Simulation summary

Q: What does PBE0 give for PtHfSi (F-43m, No. 216) (+2% uniaxial strain along [001])?
A: The calculated electronic band gap is 2.44 eV.

Q: What does GGA-PBEsol give for GaZnTiLi (Pmmm, No. 47) (on the lattice of MgTiZnGa)?
A: The electron-phonon resistivity at 300 K is 26.4 μΩ·cm.

Task: estimate the RS-DDH result for Mg6SeO5 (P31m, No. 157).
Answer: calculated electronic band gap 5.10 eV

Q: What does AM05 give for CdSiF6 (Fm-3m, No. 225)?
A: The wavenumber of the lowest-lying optical phonon at the Brillouin zone centre (negative if imaginary) is -54.97 cm-1, the mean high-frequency relative permittivity is 1.969, the orientationally averaged refractive index in the long-wavelength limit is 1.403 and the linear birefringence (e-ray index minus o-ray index) is 0.000.

Q: What does PET-OMat-S (machine-learned potential) give for Zn3AgY3Si2 (P-62m, No. 189)?
A: The atomic volume is 19.7 Å³/atom.

Task: estimate the HSE result for Pd2Sn3 (P-3m1).
Answer: calculated electronic band gap 0.00 eV

Q: What does DD-RSH-CAM give for AlBN2 (Pmn2_1, No. 31) (at 16 GPa)?
A: The calculated electronic band gap is 6.52 eV.

Task: estimate the MS2 result for Al3As2Sb (P3m1, No. 156) (+2% biaxial strain in the (0001) plane).
Answer: strain-induced change in total energy 8.927 meV atom⁻¹ and mean biaxial stress (tension positive) 2.813 GPa

Task: estimate the HISS+SOC result for CuCsC2 (P4/mmm, No. 123).
Answer: calculated electronic band gap 3.23 eV

Task: estimate the r²SCAN result for Mo2W4NbTa (P-4m2, No. 115).
Answer: atomic volume 16.2 Å³/atom

Task: estimate the GGA-PBEsol result for GaAu2Cu9 (P-3m1).
Answer: near-Fermi-level density of states (DOS, window half-width ≈ 0.4 eV) 0.313 states/eV per atom, Voigt–Reuss–Hill shear modulus 47.09 GPa, Hill-averaged Young's modulus 128.9 GPa, elastic stiffness c11 244.1 GPa, elastic stiffness c12 135.9 GPa and elastic stiffness c13 115.0 GPa

Q: What does B1WC give for MoSTe (R3m)?
A: The calculated minimum direct band gap is 2.151 eV.

Task: estimate the HSE result for ScLuLa6O2 (Fm-3m, No. 225) (-1% biaxial strain in the (001) plane).
Answer: atomic volume 27.1 Å³/atom

Q: What does GGA-PBEsol give for Be5Pt (F-43m) (-3.6% biaxial strain in the (001) plane)?
A: The strain-induced change in total energy is 35.78 meV atom⁻¹ and the mean biaxial stress (tension positive) is -19.09 GPa.

Q: What does DFT-LDA give for InAu3Ba (I4mm, No. 107)?
A: The atomic volume is 24.1 Å³/atom.

Q: What does HSE give for In5Ag (P4/mmm, No. 123)?
A: The near-Fermi-level density of states (DOS, window half-width ≈ 0.2 eV) is 0.406 states/eV per atom.

Task: estimate the r²SCAN result for AuAgBeSiS4 (I-4, No. 82) (remark: doubtful: the cell and its end members may not have kept one structure).
Answer: energy relative to the composition-weighted average of BeAg2SiS4 and BeAu2SiS4 in their I-4 forms -2.177 meV atom⁻¹

Task: estimate the PBEsol+SOC result for PtB (P63/mmc).
Answer: near-Fermi-level density of states (DOS, window half-width ≈ 0.2 eV) 0.469 states/eV per atom and mean Fermi velocity ⟨vF⟩ 4.850 10⁵ m/s

Task: estimate the PET-OMAD-S (machine-learned potential) result for Pb4SnSTe4 (R-3m) (+2% biaxial strain in the (10-10) plane, other dimensions held) (remark: without LO-TO splitting).
Answer: ω_max(Γ) 176 cm-1

Task: estimate the GGA-PBEsol result for WV (Cmme, No. 67).
Answer: bulk elastic modulus 258 GPa

Task: estimate the DFT-LDA result for SnRu2Mn (P4/mmm, No. 123).
Answer: near-Fermi-level density of states (DOS, window half-width ≈ 0.4 eV) 0.533 states/eV per atom, spin polarisation of the electronic states near the Fermi level 50.71 % and maximum local spin moment 3.096 Bohr magnetons
Experiment gives SnRu2Mn (Fm-3m) an ordered moment of 3.4 μB (for Mn, 15 K, neutron powder diffraction).

Q: What does GGA-PBEsol give for PbBi2TiO6 (R3)?
A: The bulk elastic modulus is 84 GPa.

Q: What does DFT-LDA give for InScO2 (R-3m)?
A: The wavenumber of the lowest-lying optical phonon at the Brillouin zone centre (negative if imaginary) is 95.69 cm-1.

Q: What does r²SCAN give for GaNaSe2 (P-3m1, No. 164)?
A: The atomic volume is 21.5 Å³/atom.

Q: What does GGA-PBEsol give for PtRu (P4/nmm, No. 129)?
A: The wavenumber of the lowest-lying optical phonon at the Brillouin zone centre (negative if imaginary) is 94.89 cm-1, the 300 K lattice-scattering resistivity in the basal plane is 7.332 μΩ·cm, the ρph(300 K) along c is 13.94 μΩ·cm, the electron-phonon coupling strength λ is 0.438 and the mean free path of electrons at 300 K is 7.723 nm.

Q: What does r²SCAN give for In2AlYN4 (P-42m, No. 111) (remark: without LO-TO splitting)?
A: The ω_max(Γ) is 648 cm-1.

Q: What does r²SCAN+D3(BJ) give for BiSbAlS4Cl (Cm, No. 8)?
A: The atomic volume is 22.2 Å³/atom.

Q: What does PET-OMAD-S (machine-learned potential) give for Ga4PAs2Sb (R3m, No. 160)?
A: The bulk elastic modulus is 62 GPa.

Q: What does GGA-PBEsol give for GaRhHfMg (F-43m, No. 216)?
A: The bulk elastic modulus is 130 GPa.

Q: What does GGA-PBEsol give for Ga2AgCuBr8 (C2, No. 5) (at 4.5 GPa)?
A: The atomic volume is 24.4 Å³/atom.

Q: What does r²SCAN+SOC give for BiZr2Sb (R3m, No. 160) (-1.5% uniaxial strain along [0001])?
A: The near-Fermi-level density of states (DOS, window half-width ≈ 0.2 eV) is 0.286 states/eV per atom and the mean Fermi velocity ⟨vF⟩ is 2.826 10⁵ m/s.

Task: estimate the GGA-PBEsol result for Ge8Si7C (R3m).
Answer: bulk elastic modulus 85 GPa